tetragonal CrIr8 in I4/mmm, tetragonal by r2SCAN => mean atoms-in-molecules (AIM) charge on Cr 1.14 e, mean atoms-in-molecules (AIM) charge on Ir -0.14 e
trigonal AsO8RbV2 in P-3, trigonal by r2SCAN => E_above_hull 11 meV per atom, cohesive energy E_c 5.13 eV/atom, mass per unit volume 3.61 g/cm^3
tetragonal Cu3Sn4Sr2Zn in P-4m2, tetragonal by r2SCAN => D(E_F) with spin-orbit interaction 0.37 per eV per atom
monoclinic AmC2LiN4 in P21/m, monoclinic by r2SCAN => mean atoms-in-molecules (AIM) charge on Li 0.89 e, mean atoms-in-molecules (AIM) charge on Am 2.09 e, mean atoms-in-molecules (AIM) charge on C 1.73 e, mean atoms-in-molecules (AIM) charge on N -1.61 e
monoclinic Bi2FeO6Ti in P21/c, monoclinic by r²SCAN+U => titanium 3d occupation number per atom 1.9, centre of gravity of the occupied Ti 3d states with respect to the top of the valence band -4.33 eV, oxygen 2p occupation number per atom 5.0, centre of gravity of the occupied O 2p states with respect to the top of the valence band -3.66 eV
monoclinic CuLa2Ru2 in C2/c, monoclinic by r2SCAN => mean atoms-in-molecules (AIM) charge on La 1.22 e, mean atoms-in-molecules (AIM) charge on Ru -1.00 e, mean atoms-in-molecules (AIM) charge on Cu -0.43 e
monoclinic MoO2V in Pc, monoclinic by r²SCAN+U => vanadium 3d occupation number per atom 3.1, centre of gravity of the occupied V 3d states with respect to the top of the valence band -2.49 eV, molybdenum 4d occupation number per atom 4.7, centre of gravity of the occupied Mo 4d states with respect to the top of the valence band -2.44 eV, oxygen 2p occupation number per atom 5.0, centre of gravity of the occupied O 2p states with respect to the top of the valence band -4.78 eV
Y2RhIrSi2 in Pmc21 by r2SCAN => average interband ε₂ between 800 and 2500 nm 25
CrVMoO7 in P-1 by r²SCAN+U => antiferromagnetic ordering temperature 19 K, T_MFA 39 K, Weiss constant θ 0.93 K, energy span of the magnon dispersion 8.5 meV, spin-wave velocity v_sw (maximum) 2.9 km/s [lab value: Néel temperature 26.5 K (for Cr, of the Cr moments, from the heat capacity, on a pressed pellet)]
Sr2Zn5Sn in Cmcm by r2SCAN => small-sphere absorption in water over the 400–700 nm range 19 μm²/μm³, small-sphere absorption in water over the 700–1350 nm range 5.5 μm²/μm³
orthorhombic CCuHf3 in Cmcm, orthorhombic by r2SCAN => L* (CIELAB colour) 77, CIELAB red-green coordinate a* 1, CIE 1976 b* coordinate 17, CIELAB chroma C* 17
Ca3SeO6 in P21/c by r2SCAN => distance between the nearest selenium and oxygen atoms 1.80 angstrom, distance between the nearest calcium and oxygen atoms 2.25 angstrom
cubic CoSrY3 in Pm-3m, cubic by r2SCAN => reflection dip wavelength λ_dip 520 nm, R_min at the reflectivity dip 47 %
ScTa2Ru3 in P4/mmm by r2SCAN => L* (CIELAB colour) 77, CIELAB red-green coordinate a* -1, CIE 1976 b* coordinate -1, CIELAB chroma C* 1
Y2C2S in C2/c by r2SCAN => elastic stiffness C46 -10.0 GPa
orthorhombic Cl4FeNa in P212121, orthorhombic by r²SCAN+U+rVV10 => B/G ratio 2.16, longitudinal speed of sound 3.29 km/s, shear sound velocity 1.76 km/s, Debye velocity 1.97 km/s, T_D 200 K, minimal lattice thermal conductivity (k_min) 0.44 W/mK